Simulation summary

At the PBEsol level, AlYGe (#63) shows a unit-cell parameter a of 4.030 Å, a lattice parameter b of 10.32 Å, a cell parameter along the c axis of 5.728 Å, a crystal density of 5.259 g cm⁻³ and a mean nearest-neighbor separation of 2.771 Å. When it is measured, a = 4.05, b = 10.44, c = 5.765 Å (cell quoted from a 1990 structure determination, on the paper's own axes).
At the HSE06 level, Ag3InO2 (#166) (at 7.5 GPa) shows a calculated electronic band gap of 0.0 eV.
According to LDA, TaWS4 (P-6m2) (+1% biaxial strain in the (0001) plane, other dimensions held) has a density of states N(E) averaged over approximately EF ± 0.2 eV of 0.394 states/eV per atom.
According to vdW-DF2, ordered Si0.5Ge0.25Sn0.25 (#8) (+1.8% shear, axes [010] and [100]) has a density of states N(E) averaged over approximately EF ± 0.4 eV of 0.105 states/eV per atom.
At the RPBE level, InNaO (P4/mmm) (remark: doubtful) shows an average electron speed at the Fermi level of 5.699 10⁵ m/s.
At the PBE level, W3V2TiN6 (#44) ([001] axis strained uniaxially by +1.5%) shows a density of states N(E) averaged over approximately EF ± 0.4 eV of 0.378 states/eV per atom, a strain energy of 3.688 meV atom⁻¹ and a uniaxial stress (tension positive) of 8.285 GPa.
At the PBE+U level, MoMnBa2O6 (#225) ((001)-plane biaxial strain: +4.5%) shows a largest atomic spin magnetic moment of 4.421 Bohr magnetons. Measurements on unstrained MoMnBa2O6 (cubic rock-salt-ordered double perovskite, Fm-3m) find an ordered moment of 4.04 μB (powder, for Mn, neutron diffraction).
At the PBEsol level, Cu2Al3 (#164) shows a c-axis resistivity–mean free path product of 14.39 10⁻¹⁶ Ω m².